Computed values

Crystal & Symmetry & System & Functional & Remark & Result & experimental value \\
\hline
SnTaZrS$_{6}$ & No. 8 & two-dimensional structure, 1 layer & LDA & doubtful: it includes the strain energy of another functional's geometry & formation enthalpy -1.09 eV per atom & - \\
ordered Hg$_{0.4}$Zn$_{0.6}$S$_{0.8}$Se$_{0.2}$ & No. 160 & (11$\bar{2}$0) slab, 4.0 Å film & HSE & - & ionization energy 6.39 eV & - \\
Bi$_{5}$Sb$_{3}$S$_{6}$Se$_{6}$ & - & two-dimensional structure & LDA & doubtful & electron affinity 4.97 eV & - \\
CoCuAl3 & P3m1 & (11-20) surface, 8.1 Å film & optB86b-vdW & - & E$_{vac}$ − E$_{F}$ 4.75 eV & - \\
Nb$_{3}$CP$_{2}$ & No. 155 & neutral interstitial oxygen atom (O$_{i}$), 24-atom cell & RPBE & - & mean density of states in a window of roughly ±0.4 eV centred on E$_{F}$ 0.468 states/eV per atom & - \\
β-Ga$_{2}$Se$_{3}$ & - & neutral vacancy on the gallium sublattice (V$_{Ga}$) (site 1 of 2), 30-atom cell, Ga-rich & PET-OMat-S (machine-learned potential) & - & formation enthalpy 2.72 eV & - \\
Ni2GeSi & Pmc21 & - & GGA-PBEsol & - & formation enthalpy -0.47 eV per atom & - \\
IrRhAl2 & P4/mmm & (110) surface, 10.5 Å film & GGA-PBEsol & - & E$_{vac}$ − E$_{F}$ 5.05 eV & - \\
ordered PbGe$_{0.5}$Sn$_{0.5}$ & No. 160 & - & r²SCAN & - & mean density of states in a window of roughly ±0.4 eV centred on E$_{F}$ 0.194 states/eV per atom & - \\
ordered Hf$_{0.75}$Zr$_{0.25}$O$_{2}$ & No. 121 & neutral vacancy on the oxygen sublattice (V$_{O}$) (site 1 of 2), 24-atom cell, from the pure elements & LDA & doubtful: it includes the strain energy of another functional's geometry & formation enthalpy 6.80 eV & - \\
ordered In$_{0.5}$Ga$_{0.5}$Se & - & two-dimensional structure & r²SCAN & doubtful & ionization energy 5.51 eV & - \\
SnK$_{2}$O$_{3}$ & No. 62 & - & r²SCAN & - & harmonic mean of the directional hole effective masses 3.453 m0 & - \\
Ti2ZnSi & Pmmm & (110) surface, 9.0 Å film & GGA-PBEsol & - & mean density of states in a window of roughly ±0.2 eV centred on E$_{F}$ 0.981 states/eV per atom & - \\
RbSb2S4 & P-1 & - & GGA-PBE & - & V/N 29.9 Å^3/atom & - \\
Zn$_{3}$CdMg$_{2}$O$_{6}$ & No. 156 & neutral vacancy on the oxygen sublattice (V$_{O}$) (site 4 of 6), 36-atom cell, from the pure elements & GGA-PBE & - & formation enthalpy 3.78 eV & - \\
NbTi$_{2}$CN$_{2}$ & No. 38 & neutral vacancy on the titanium sublattice (V$_{Ti}$) (site 1 of 4), 24-atom cell, from the pure elements & r²SCAN & - & formation enthalpy 4.15 eV & - \\
Mg2CdHgTe4 & P1 & neutral Hg vacancy, 32-atom cell & GGA-PBEsol & - & theoretical widest band gap in the vicinity of the Fermi level 1.089 eV; theoretical E$_{LUMO}$ − E$_{HOMO}$ 0.000 eV & - \\
TiO & No. 189 & (10$\bar{1}$1) slab, 9.5 Å film & r²SCAN & - & mean density of states in a window of roughly ±0.2 eV centred on E$_{F}$ 0.364 states/eV per atom & - \\
CsCl-type RuSi & - & gallium incorporated on the silicon sublattice (Ga$_{Si}$), 1 in 16 & PW91 & - & mean density of states in a window of roughly ±0.4 eV centred on E$_{F}$ 0.153 states/eV per atom & - \\
LaOI & No. 129 & two-dimensional structure, 2 layers & PBE+D3(BJ) & - & cleavage energy E$_{cl}$ 0.33 J m⁻² & - \\
Al$_{4}$CaO$_{7}$ & No. 15 & - & MACE-MPA-0+D3(BJ) (machine-learned potential) & - & V/N 12.6 Å^3/atom & volume = 12.32 Å³/atom (diffraction) \\
Ti$_{4}$Hf$_{2}$C$_{3}$N$_{3}$ & No. 1 & fluorine incorporated on the carbon sublattice (F$_{C}$) (site 3 of 3), 1 in 6 & r²SCAN & - & lattice constant a 3.129 Å; b lattice parameter 5.415 Å; lattice constant c 8.193 Å; mean dopant–neighbour distance over the 6 closest atoms 2.330 Å; ΔV/V (per-atom volumes) 1.001 % & - \\
Cu$_{2}$NbTi & No. 10 & - & GGA-PBE & - & theoretical electronic band gap 0.00 eV & - \\
Li3Ag & Pm-3m & - & PET-MAD-S 1.6 (machine-learned potential) & - & formation enthalpy -0.10 eV per atom & - \\
AgNa$_{3}$S$_{2}$ & No. 72 & neutral sulfur-on-silver antisite defect (S$_{Ag}$), 24-atom cell & r²SCAN & - & avg. 1NN radial relaxation around the defect (+ outward, − inward) 0.208 Å; largest host-atom relaxation distance 0.360 Å & - \\
L12 Au$_{3}$Cu & - & (111) slab, 4.6 Å film & r²SCAN & doubtful: it includes the strain energy of another functional's geometry & surface formation energy 0.83 J m⁻² & - \\
Na$_{2}$SeO$_{4}$ & No. 70 & (010) slab, 7.8 Å film & GGA-PBE & - & electron affinity 3.70 eV & - \\
ordered Ge$_{0.375}$Si$_{0.625}$ & No. 25 & neutral vacancy on the silicon sublattice (V$_{Si}$) (site 5 of 5), 32-atom cell, Ge-rich & GGA-PBEsol & - & formation enthalpy 3.27 eV & - \\
NbW2 & Cmmm & (010) surface, 4.5 Å film & GGA-PBE & - & mean nearest-neighbour distance 2.634 Å; slab thickness between the outermost nuclei 2.329 Å; shortest interatomic distance 2.553 Å & - \\
TlCu$_{2}$Se$_{2}$ & No. 139 & - & PET-OMAD-S (machine-learned potential) & - & formation enthalpy -0.24 eV per atom & formation enthalpy = -118.6 kJ/mol (298 K, EMF of cells with a Cu+ solid electrolyte) \\
CuCo & No. 10 & - & MEAM (force field) & - & V/N 11.6 Å^3/atom & - \\
L10 FeNi & - & - & rVV10 & - & mean density of states in a window of roughly ±0.2 eV centred on E$_{F}$ 0.654 states/eV per atom; mean Fermi speed 4.477 10⁵ m/s; degree of spin polarisation around E$_{F}$ -37.27 %; highest spin moment of any atom 2.586 μB & Fe0.5Ni0.5 (alloy, Fm-3m): ordered moment = 2.54 μB (single crystal, for Fe, 300 K, disordered, neutron scattering) \\